We ran DFT (r2SCAN) on rock-salt BaS (Fm-3m) ((111) in-plane biaxial strain of -0.75%) and found that its average electron effective mass is 0.44 m0.
In the lab, unstrained BP (zincblende, F-43m) shows an electron mass of 0.67 m_e (300 K). When wurtzite BP (P63mc) (+2.4% biaxial strain in the (11-20) plane, other dimensions held) is calculated with PBE+rVV10L (remark: doubtful), the average electron effective mass is 0.36 m0.
When B2NP (P3m1) ((0001) in-plane biaxial strain of +1.5%) is calculated with PBE0, the calculated minimum direct band gap is 2.627 eV.
We ran PBEsol+D3 on rock-salt InP (Fm-3m) and found that its electronic density of states near the Fermi level (within about 0.2 eV) is 0.507 states/eV per atom and its average Fermi velocity is 7.666 10⁵ m/s.
When Sc2Al (P6_3/mmc) is calculated with DFT (PBEsol), the heat of formation is -0.36 eV/atom.
As measured, SrZn2Sb2 (P-3m1) has a volume of 27.06 Å³/atom (diffraction). We ran PET-MAD-S 1.6 (machine-learned potential) on SrZn2Sb2 (P-3m1) and found that its atomic volume is 27.2 Å^3/atom.
We ran DFT (PBEsol) on rock-salt LaS ((001) in-plane biaxial strain of -0.8%) and found that its in-plane ρλ product is 10.69 10⁻¹⁶ Ω m², its bulk resistivity × MFP, c direction is 11.10 10⁻¹⁶ Ω m², its strain energy is 2.422 meV per atom and its mean in-plane stress σ∥ (positive = tensile) is -2.039 GPa.
Experiment gives unstrained GeO2 (rutile, P42/mnm) a band gap of 4.68 eV (10 K, optical absorption). When rutile GeO2 (P42/mnm) (+1.5% biaxial strain in the (001) plane) is calculated with HSE03, the calculated minimum direct band gap is 3.160 eV.
When antifluorite Li2S (Fm-3m) (applied [110]–[001] shear of +3%) is calculated with hybrid DFT (HSE06), the calculated energy band gap is 4.30 eV.
Experiment gives TaN (B_h, P-6m2) at ambient pressure a = 2.936, c = 2.885 Å. Experiment gives TaN (phase not stated) at ambient pressure a density of 14.4 g/cm³. We ran DFT (r2SCAN) on theta-TaN (under 6 GPa) and found that its lattice parameter a is 2.919 Å, its unit cell dimension c is 2.871 Å, its mass per unit volume is 15.28 g/cc, its mean distance to the closest neighbouring atom is 2.214 Å, its shortest Ta–X distance (X in the first shell) is 2.214 Å and its largest Ta–ligand distance in the first coordination shell is 2.214 Å.
We ran DFT (PBEsol) on Nb2RuCu (I4/mmm) and found that its bulk resistivity at room temperature is 31.0 uOhm cm.
When unstrained ZnS (P63mc) is measured, the bulk modulus is 76 GPa (single crystal). We ran DFT (PBEsol) on wurtzite ZnS (P63mc) (-0.5% uniaxial strain along [0001]) and found that its bulk modulus K is 81 GPa.
When Ti2RuCu (P4/mmm) is calculated with DFT (LDA), the lowest optical-branch frequency at the BZ center (negative for an imaginary mode) is 150.0 cm-1.
We ran DFT (PBEsol) on CaMg2C3N6 (C2/m) and found that its atomic volume is 11.9 Å^3/atom.
Experiment gives LuAuGe (P63mc) at ambient pressure a volume of 19.68 Å³/atom (diffraction). When LuAuGe (P6_3mc) (under 12 GPa) is calculated with RPBE, the atomic volume is 19.0 Å^3/atom.
In the lab, Na2HgO2 (I4/mmm) shows a volume of 15.58 Å³/atom (diffraction). When Na2HgO2 (I4/mmm) is calculated with DFT (PBE), the atomic volume is 16.2 Å^3/atom.
We ran DFT (PBEsol) on Ti3SiCN3 (P4mm) and found that its electronic density of states near the Fermi level (within about 0.2 eV) is 0.296 states/eV per atom.
When VTaO4 (I-4m2) is calculated with MACE-MPA-0 (machine-learned potential), the Voigt–Reuss–Hill shear modulus is 47.28 GPa, the isotropic Young's modulus in the Voigt–Reuss–Hill (VRH) scheme is 127.8 GPa, the elastic stiffness coefficient c11 is 317.5 GPa, the elastic stiffness coefficient c12 is 123.8 GPa, the elastic stiffness coefficient c13 is 105.2 GPa and the elastic stiffness coefficient c33 is 131.6 GPa.
When wurtzite AlN (P63mc) (+1% biaxial strain in the (0001) plane) is calculated with MEAM (force field), the strain energy is 2.290 meV per atom and the mean in-plane stress σ∥ (positive = tensile) is 3.405 GPa.
When Sn (I41/amd) is measured, the volume is 27.05 Å³/atom (diffraction). We ran PW91 on white tin (Sn) and found that its atomic volume is 28.4 Å^3/atom.
We ran SevenNet-0 (machine-learned potential) on CsCl-type PdMg (Pm-3m) and found that its Voigt–Reuss–Hill shear modulus is 19.94 GPa, its isotropic Young's modulus in the Voigt–Reuss–Hill (VRH) scheme is 55.83 GPa, its elastic stiffness coefficient c11 is 102.3 GPa, its elastic stiffness coefficient c12 is 88.01 GPa, its elastic stiffness coefficient c44 is 38.48 GPa and its isotropic Poisson ratio (VRH) is 0.400.
Experimentally, Cu3AsS4 (Pmn21) has a volume of 18.27 Å³/atom (diffraction). We ran DFT (PBEsol) on luzonite (Cu3AsS4) and found that its atomic volume is 17.8 Å^3/atom.
Experiment gives Ca2Si (Pnma) a band gap of 0.9 eV (298 K). We ran DFT (PBEsol) on antifluorite Ca2Si and found that its calculated energy band gap is 0.47 eV.
When Ba2NH (R-3m) (-0.5% biaxial strain in the (0001) plane) is calculated with DFT (PBEsol), the elastic stiffness coefficient c33 is 57.58 GPa, the elastic stiffness coefficient c44 is 19.70 GPa, the strain energy is 0.391 meV per atom, the mean in-plane stress σ∥ (positive = tensile) is -0.431 GPa, the isotropic Poisson ratio (VRH) is 0.261 and the polycrystalline longitudinal sound velocity is 3.568 km s⁻¹.